First-principles data

AlB2N3 (space group Cmcm) was studied in rev-vdW-DF2, where its cell volume per atom equals 10.5 Å3/atom.

ZrTi2TaSi8 (space group Pmm2) was studied in DFT-PBEsol, where its cell volume per atom equals 14.7 Å3/atom.

Within PBE+U, Rb3Fe2O4 (space group Fdd2) is found to have a cell volume per atom of 18.3 Å3/atom.

In the lab, unstrained As2O5 (P212121) shows a volume of 12.07 Å³/atom (diffraction). Within DFT-PBEsol, As2O5 (space group Fdd2) (+2.4% biaxial strain in the (100) plane) is found to have a cell volume per atom of 15.9 Å3/atom.

Within DFT-PBEsol, ordered ScTa0.5Nb0.5O4 (space group I-4) (-1% biaxial strain in the (001) plane) is found to have a cell volume per atom of 10.6 Å3/atom.

Ti2Pd2AlP (space group R3m) was studied in DFT (r2SCAN), where its cell volume per atom equals 17.0 Å3/atom.

Within DFT-PBEsol, Ga2PAs (space group Pmn21) (+1% biaxial strain in the (001) plane) is found to have a cell volume per atom of 21.5 Å3/atom.

Within DFT-PBEsol, Hf2Al3C4 (space group P6_3/mmc) is found to have a cell volume per atom of 11.6 Å3/atom.

Within PET-MAD-S 1.6 (machine-learned potential), ScGaAl2N4 (space group Cm) is found to have a cell volume per atom of 11.6 Å3/atom.

VSi5C6 (space group P-4m2) (+1.5% uniaxial strain along [001]) was studied in GFN1-xTB (tight binding), where its cell volume per atom equals 11.3 Å3/atom.

Within DFT-PBEsol, ordered Au3Ga0.5Al0.5F6 (space group R-3m) (at 5 GPa) is found to have a cell volume per atom of 13.2 Å3/atom.

LaRu4P12 (space group Im-3) (-1% uniaxial strain along [001]) was studied in r2SCAN+D3(BJ)-ATM, where its cell volume per atom equals 15.3 Å3/atom.

PtPd2Ni3Si3 (space group Pm) (+1% biaxial strain in the (001) plane) was studied in DFT-PBE, where its cell volume per atom equals 13.3 Å3/atom.

Within PET-OMAD-S (machine-learned potential), WSiC2 (space group Cm) (-0.5% uniaxial strain along [100]) is found to have a cell volume per atom of 11.5 Å3/atom.

Experimentally, ZrGeO4 (I41/a) has a volume of 10.41 Å³/atom (diffraction). Within TPSS, ZrGeO4 (space group Cmmm) is found to have a cell volume per atom of 11.4 Å3/atom.

Experiment gives unstrained HfO2 (P21/c) a volume of 11.53 Å³/atom (diffraction). Within DFT-PBEsol, monoclinic HfO2 (space group P2_1/c) (-1.2% biaxial strain in the (001) plane) is found to have a cell volume per atom of 11.1 Å3/atom.

zinc-blende GaSb (space group F-43m) (+1.5% biaxial strain in the (110) plane) was studied in revPBE+D3(BJ), where its cell volume per atom equals 29.0 Å3/atom.

Cd3Hg3S5Se (space group P3m1) (-3% biaxial strain in the (0001) plane) was studied in PET-OMAD-S (machine-learned potential), where its cell volume per atom equals 24.8 Å3/atom.

Within PET-MAD-S 1.6 (machine-learned potential), AgBeSb (space group P63mc) is found to have a cell volume per atom of 19.9 Å3/atom.

Within DFT (r2SCAN), W3MoO12 (space group P4/mmm) (-1.2% biaxial strain in the (110) plane) is found to have a cell volume per atom of 13.6 Å3/atom.

ordered Ta1.5Nb1.5Ga (space group Pmm2) was studied in PET-OMAD-S (machine-learned potential), where its cell volume per atom equals 16.8 Å3/atom.

ordered Ga0.5Al0.5N (space group Cm) was studied in PET-MAD-S 1.6 (machine-learned potential), where its cell volume per atom equals 10.9 Å3/atom.

Within DFT-PBEsol, CsLaTiNbO6 (space group F-43m) is found to have a cell volume per atom of 12.9 Å3/atom.

ScPb2BiO6 (space group Fm-3m) was studied in MACE-MPA-0 (machine-learned potential), where its cell volume per atom equals 14.7 Å3/atom.